DFT results

ordered In₀.₄Ga₀.₆Sb in I4̄m2 | r2SCAN+D3(BJ) | atomic volume 31 Å^3/atom
InMoO₄F in C2/m, at 3 gigapascals | PBEsol | atomic volume 15 Å^3/atom
ZnGa₂O₄ spinel | PBEsol (remark: without LO-TO splitting) | maximum zone-center phonon frequency (no LO-TO splitting) 682 cm-1 [experimental value: highest zone-centre phonon 714 cm⁻¹ (Raman)]
Cd₅Al₃ in P4/mmm | PBEsol | lowest zone-center optical phonon frequency (negative if imaginary) 47.65 cm-1